## CsVBr₃ [#194], (10-10) in-plane biaxial strain of +4.5%
SevenNet-l3i5 (machine-learned potential) results
remark: not the ground state; without LO-TO splitting
highest phonon wavenumber at q = 0 (without LO–TO splitting): 209 1/cm

## SnSi₃CGe₃ [#25]
GFN1-xTB (tight binding) results
GH: 36.19 GPa
aggregate Young's modulus Y (VRH): 95.47 GPa

## dysprosium oxychloride [#67]
DFT (PBE) results
largest local spin magnetic moment μ_spin: 4.804 μB
experiment: DyOCl (tetragonal PbFCl-type, P4/nmm): ordered moment 10.1 μB (for Dy, 3.5 K, powder neutron diffraction)

## SnSi₅ [#156]
HSE06 hybrid DFT results
computed bandgap energy: 0.59 eV

## PbCl2-type barium fluoride
HSE06 hybrid DFT results
computed bandgap energy: 8.89 eV
experiment: BaF2 (Fm-3m): band gap 10.6 eV

## Ag₂CuSn [#156], at 2.5 gigapascals
r2SCAN meta-GGA results
a: 3.041 Å
cell length c: 8.796 Å
calculated density: 9.384 g/cc
mean nearest-neighbour distance: 2.722 Å
smallest first-neighbour distance of silver: 2.651 Å
d_max from Ag to its first coordination shell: 3.041 Å

## WMo3Se8 [P-6m2]
PBE0 results
computed smallest direct gap: 2.570 eV

## NbWS₂Se₂, two-dimensional crystal, biaxial in-plane strain ε = -0.75%
DFT (PBEsol) results
near-Fermi-level density of states (DOS, window half-width ≈ 0.2 eV): 0.666 states/eV per atom
E_strained − E_unstrained: 2.011 meV atom⁻¹
average in-plane stress σ2D (+ tensile, − compressive): -1.077 N/m

## VTe2 [P-3m1]
DFT (PBE) results
calculated density: 6.162 g/cc
mean nearest-neighbour distance: 2.707 Å
a: 3.605 Å
cell length c: 7.329 Å
V-site bond length averaged over the 6 nearest neighbours: 2.707 Å
experiment: a = 3.689, c = 6.405 Å (CdI2 type)

## CoAl₃ [#123]
MACE-MPA-0 (machine-learned potential) results
formation energy per atom: -0.27 eV atom⁻¹
experiment: CoAl3 (phase not stated): formation enthalpy -36.4 kcal/mol (298 K)

## Ti₆AlSiC₄ [#187], +1% strain applied along the [1-100] axis
DFT (PBE) results
a: 3.098 Å
cell length c: 18.14 Å
calculated density: 4.324 g/cc
mean nearest-neighbour distance: 2.221 Å
smallest first-neighbour distance of silicon: 2.710 Å
d_max from Si to its first coordination shell: 2.714 Å
experiment: unstrained Ti3Si0.5Al0.5C2 (alloy, P63/mmc): density 4.35 g/cm³ (polycrystal, 298 K)

## CsCl-type MnZn
DFT (PBE) results
K0: 97 GPa

## strontium plumbate [#140]
LAK results
electron effective mass m*: 0.23 m_e

## Sn₄Ge₃Si₅ [#8], at 2 gigapascals
DFT (PBEsol) results
volume per atom: 25.8 Å^3/atom

## TaHf₂C₃ [#71]
PET-MAD-S 1.6 (machine-learned potential) results
formation energy per atom: -1.03 eV atom⁻¹

## LaYAl₂O₆ [#155], +3.6% strain applied along the [11-20] axis
DFT (PBEsol) results
volume per atom: 10.7 Å^3/atom